First-principles data

Crystal & Symmetry & System & Method & Remark & Result & expt. \\
\hline
CaO$_{2}$ (calcium oxide) & Cmcm, No. 63 & (001) biaxial strain, ε = -3% & HSE06 & - & volume 14 Å³/atom & - \\
Ca$_{2}$SnO$_{4}$ (calcium tin oxide) & Pbam, No. 55 & (001) biaxial strain, ε = +1.5% & HSE06 & without LO-TO splitting & highest zone-center phonon 619 cm-1 & - \\
Ca-Bi compound CaBi & P6$_{3}$/mmc, No. 194 & (0001) biaxial strain, ε = +1.6% & vdW-DF3-opt2 & - & volume 35 Å³/atom & - \\
AsBrSr$_{2}$ & R$\bar{3}$m, No. 166 & - & mBEEF & - & volume 34 Å³/atom & - \\
Ge$_{5}$S$_{4}$Se & R$\bar{3}$m, No. 166 & - & HSE06 & - & volume 20 Å³/atom & - \\
LuTaO$_{4}$ (lutetium tantalum oxide) & C2/m, No. 12 & - & PBEsol & - & lowest optical phonon at the zone centre (negative if imaginary) 53.52 cm⁻¹; mean electronic relative permittivity 4.131; mean lattice thermal conductivity at 300 K 7.472 W/(m K); mean lattice thermal conductivity at 300 K with a single isotope of each element 7.475 W/(m K); long-wavelength refractive index (mean over directions) 2.033 & LuTaO4 (M'-type fergusonite, P2/a, P2/c): electronic permittivity = 4.18 (ceramic, 300 K, infrared reflectivity fit) \\
CuSbTe & C2/c, No. 15 & - & PET-OMat-S (machine-learned potential) & - & lowest optical phonon at the zone centre (negative if imaginary) 32.19 cm⁻¹ & - \\
AlGaS$_{2}$Se & Cm, No. 8 & - & r2SCAN+D3(BJ)-ATM & - & hole mass (harmonic mean over directions) 1.051 m_e & - \\
GeSi & P3m1, No. 156 & (0001) biaxial strain, ε = +3% & M05-2X & - & calculated smallest direct gap 2.361 eV & - \\
ordered Rb0.5K1.5NaSb & P3m1 & - & PBEsol & - & lowest optical phonon at the zone centre (negative if imaginary) 39.33 cm⁻¹ & - \\
ilmenite-type GeMgO$_{3}$ & R$\bar{3}$, No. 148 & (10$\bar{1}$0) biaxial strain, ε = -3% & r2SCAN & - & calculated smallest direct gap 5.115 eV & unstrained GeMgO3 (Pbca): optical gap = 5.68 eV (polycrystal, 295 K, diffuse reflectance) \\
MgInCl$_{3}$ (magnesium indium chloride) & Pm$\bar{3}$m, No. 221 & - & r2SCAN & - & volume 24 Å³/atom & - \\
NbIr3 & Pm-3m & at 2 GPa & HSE12 & - & calculated band gap 0.0 eV & - \\
AgInTe$_{2}$ (silver indium telluride) & R3m, No. 160 & - & r2SCAN+SOC & - & formation energy -0.3 eV/atom & AgInTe2 (I-42d): formation enthalpy = -123 kJ/mol \\
Fe$_{2}$C (iron carbide) & I4/mcm, No. 140 & - & SevenNet-l3i5 (machine-learned potential) & without LO-TO splitting & highest zone-center phonon 505 cm-1 & - \\
CuPt-ordered AlAs$_{2}$Ga & - & (0001) biaxial strain, ε = -0.75% & GFN1-xTB (tight binding) & - & volume 23 Å³/atom & - \\